When BaTiO₃ (C222₁, #20) is calculated with PET-OMat-S (machine-learned potential), the mean atomic volume is 14 A^3/atom. When BaTiO3 (R3m) is measured, the volume is 12.84 Å³/atom (diffraction). We ran PW91 on Ga2YBN4 (Pm) and found that its calculated energy gap is 1.4 eV. When RuNbO₄ (Cmmm, #65) (+2.25% shear strain between [100] and [010]) is calculated with PBE, the average nearest-neighbor distance is 2.014 Å, the minimum first-shell distance around O is 2.006 Å and the first-shell O bond distance (max.) is 2.047 Å. When Ba₂HfMnO₆ (P4/mmm, #123) is calculated with PBEsol (remark: not the ground state; doubtful), the density of electronic states g(E) within roughly 0.2 eV on either side of the Fermi level is 0.266 states/eV per atom and the spin polarisation in the vicinity of the Fermi level is 85.54 %. When La₂FeAlO₆ (I4/m, #87) (-1.5% biaxial strain in the (110) plane) is calculated with PBE, the c is 7.641 Å. We ran PBE on CuZnO₂ (P-4m2, #115) (remark: without LO-TO splitting) and found that its highest phonon wavenumber at q = 0 (without LO–TO splitting) is 507 1/cm. We ran PBE on Hf₃NbO₈ (Pmm2, #25) and found that its E_form is -3.2 eV atom⁻¹. When YScTa2O8 (C2) is calculated with PBE, the calculated energy gap is 3.8 eV. When HfPtTe4 (P2/m) is calculated with LDA, the mean atomic volume is 27 A^3/atom. When WS₃ (Pm-3m, #221) is calculated with SevenNet-0 (machine-learned potential) (remark: without LO-TO splitting), the highest phonon wavenumber at q = 0 (without LO–TO splitting) is 288 1/cm. We ran HSE06@PBE on CdZn₃O₄ (Cm, #8) (+2.25% biaxial strain in the (001) plane) and found that its calculated minimum direct energy gap is 1.813 eV. As measured, CdZn3O4 (alloy, P63mc) has a band gap of 2.46 eV (film, near-band-edge luminescence). We ran PBE on BaSrMg₄Sb₄ (P-3m1, #164) and found that its me* is 0.34 m_0. We ran RPBE on bcc Fe and found that its mean atomic volume is 12 A^3/atom. Measurements on it find a volume of 11.78 Å³/atom (diffraction). When Sn6SiO8 (P63mc) (-1% uniaxial strain along [0001]) is calculated with PBE, the strain energy per atom is 0.469 meV per atom and the uniaxial tensile stress (negative in compression) is -0.640 GPa. When SnSi₃C₂Ge₂ (P3m1, #156) is calculated with GFN1-xTB (tight binding), the density of electronic states g(E) within roughly 0.2 eV on either side of the Fermi level is 0.268 states/eV per atom. When Al₂NP (P-6m2, #187) is calculated with optB88-vdW, the me* is 0.16 m_0.